Calculations on Co₂W in I4/mmm, No. 139 with PBEsol yield a ρ_calc of 13.89 g/cc, an average nearest-neighbor distance of 2.474 Å, a lattice constant a of 2.620 Å, a unit-cell parameter c of 10.51 Å and a Co-site bond length averaged over the 8 nearest neighbours of 2.510 Å.
Calculations on cubic perovskite lead hafnate (Pmmm initial structure) with PBE yield a ρ_calc of 9.976 g/cc, an average nearest-neighbor distance of 2.254 Å, a lattice constant a of 4.164 Å and a minimum Pb–neighbor distance d_min of 2.944 Å.
Calculations on AlGaInP₃ in P3m1, No. 156 with PBEsol yield a ρ_calc of 3.844 g/cc, an average nearest-neighbor distance of 2.386 Å, a lattice constant a of 3.952 Å, a unit-cell parameter c of 9.722 Å and a P-site bond length averaged over the 4 nearest neighbours of 2.425 Å.
With PBE, we obtain for AlSc₃O₆ in Cm, No. 8 a ρ_calc of 3.439 g/cc, an average nearest-neighbor distance of 1.922 Å, a lattice constant a of 13.04 Å, a b lattice parameter of 3.216 Å, a unit-cell parameter c of 6.089 Å and a lattice angle β of the conventional cell of 102.8 °.
Calculations on Ir₃RuSi₈ in Cmmm, No. 65 with PBEsol yield a ρ_calc of 8.212 g/cc, an average nearest-neighbor distance of 2.445 Å, a lattice constant a of 8.013 Å, a b lattice parameter of 11.37 Å, a unit-cell parameter c of 4.005 Å and an Ir-site bond length averaged over the 8 nearest neighbours of 2.462 Å.
Calculations on CdHg5Se6 in P1 with r2SCAN yield a ρ_calc of 8.060 g/cc, an average nearest-neighbor distance of 2.527 Å, a lattice constant a of 4.314 Å, a b lattice parameter of 7.664 Å, a unit-cell parameter c of 10.62 Å and a Se-site bond length averaged over the 4 nearest neighbours of 2.854 Å.
Calculations on ordered Hf₀.₅Zr₀.₅W₂ in F4̄3m, No. 216 ((001) in-plane biaxial strain of +1.5%) with PBE yield a ρ_calc of 14.77 g/cc, an average nearest-neighbor distance of 2.845 Å, a d_min(W–first shell) of 2.699 Å, a maximum first-shell bond length around tungsten of 2.741 Å and a strain perpendicular to the (001) plane of -1.519 %.
With PBEsol, we obtain for titanium dioxide-II in Pbcn, No. 60 a ρ_calc of 4.360 g/cc, an average nearest-neighbor distance of 1.867 Å, a lattice constant a of 4.538 Å, a b lattice parameter of 5.495 Å, a unit-cell parameter c of 4.879 Å and a Ti-site bond length averaged over the 7 nearest neighbours of 2.129 Å. In experiments on it, the density is 4.37 g/cm³ (srilankite) and a = 4.531, b = 5.501, c = 4.906 Å (powder, on the paper's own axes).
Calculations on Pd₂FeMn in Pmmm, No. 47 with PBEsol yield a ρ_calc of 9.963 g/cc, an average nearest-neighbor distance of 2.646 Å, a lattice constant a of 2.721 Å, a b lattice parameter of 3.649 Å, a unit-cell parameter c of 5.432 Å and a Pd-site bond length averaged over the 12 nearest neighbours of 2.673 Å.
Calculations on ZrVS4 in P-3m1 with PBE+D3(BJ) yield a ρ_calc of 3.940 g/cc, an average nearest-neighbor distance of 2.460 Å, a lattice constant a of 3.448 Å, a unit-cell parameter c of 22.13 Å and a Zr-site bond length averaged over the 6 nearest neighbours of 2.521 Å.
With r2SCAN, we obtain for W₄ZrN₅ in I4/m, No. 87 a ρ_calc of 13.81 g/cc, an average nearest-neighbor distance of 2.107 Å, a lattice constant a of 6.970 Å, a unit-cell parameter c of 4.439 Å and a W-site bond length averaged over the 6 nearest neighbours of 2.240 Å.
Calculations on gadolinium oxide in P6/mmm, No. 191 with PBEsol yield a ρ_calc of 6.287 g/cc, an average nearest-neighbor distance of 2.316 Å, a lattice constant a of 5.992 Å, a unit-cell parameter c of 3.079 Å and a Gd-site bond length averaged over the 6 nearest neighbours of 2.316 Å. Experiment gives Gd2O3 (cubic, Ia-3) a density of 7.41 g/cm³.